Task: estimate the r²SCAN result for Ca2 Ge1 O1 Sr1 (No. 123).
Answer: sunlight absorbed by an opaque piece 65 %, daylight through a 10 nm film 42 %, width of hyperbolic range 0.00 eV and mean interband ε2 from 800 to 2500 nm 7.0

Task: estimate the r2SCAN+rVV10 result for C₅H₁₁F₄N₂P (No. 2).
Answer: electron density of states mass 2.0 m_e, effective density of conduction states at 300 K 7e+19 per cm³, distance to the next conduction band 0.28 eV, hole mass 5.8 m_e, hole density of states mass 9.1 m_e and effective density of valence states at 300 K 6.9e+20 per cm³

Task: estimate the r²SCAN result for Ba1 O5 Pd1 Pr2 (No. 127).
Answer: field gradient Vzz (Ba) -6.08 ×10²¹ V/m², field gradient's asymmetry (Ba) 0.00, quadrupole coupling size (Ba) 34.7 MHz and highest NQR line (Ba) 17.4 MHz

Task: estimate the r²SCAN result for Sc4C3 (I-43d).
Answer: bulk modulus 118 GPa
Measurements on it find a bulk modulus of 157 GPa.

Q: What does r2SCAN+rVV10 give for La5GaTe4 (I4/m)?
A: The absorption of a small sphere in water (400 to 700 nm) is 17 μm²/μm³ and the absorption of a small sphere in water (700 to 1350 nm) is 12 μm²/μm³.

Task: estimate the r2SCAN+rVV10 result for Ir2 La6 S1 Se3 (No. 12).
Answer: elastic constant (C44) 42.8 GPa, elastic constant (C55) 32.4 GPa, elastic constant (C66) 27.4 GPa, elastic constant (C15) 3.2 GPa, elastic constant (C25) -2.4 GPa and elastic constant (C35) 1.5 GPa

Task: estimate the r2SCAN+rVV10 result for C₅H₄CaN₂O₅ (No. 14).
Answer: elastic constant (C44) 40.4 GPa, elastic constant (C55) 13.0 GPa, elastic constant (C66) 16.0 GPa, elastic constant (C15) -3.2 GPa, elastic constant (C25) 8.1 GPa and elastic constant (C35) 9.6 GPa

Task: estimate the r²SCAN result for Nb2Co4Zn3 (C2/m).
Answer: states at the Fermi level 0.33 per eV per atom